Calculated properties

| Compound | Space group | experimental value | Method | Remark | Result |
|---|---|---|---|---|---|
| ε-FeSi | P213 | FeSi (phase not stated): saturation moment per atom 0.1 μB (5 K, disordered alloy, per Fe atom, magnetisation measurements) | rVV10 | - | magnetic moment 0.0 μB/atom |
| stannite SnCoCu2S4 | - | - | DFT (PBE) | without LO-TO splitting | highest phonon wavenumber at q = 0 (without LO–TO splitting) 314 cm-1 |
| hcp Hf | P63/mmc | bulk modulus 109 GPa | r2SCAN meta-GGA | - | bulk modulus B_0 113 GPa |
| L12 Rh3Nb | - | - | r²SCAN-L | - | E_form -0.5 eV/atom |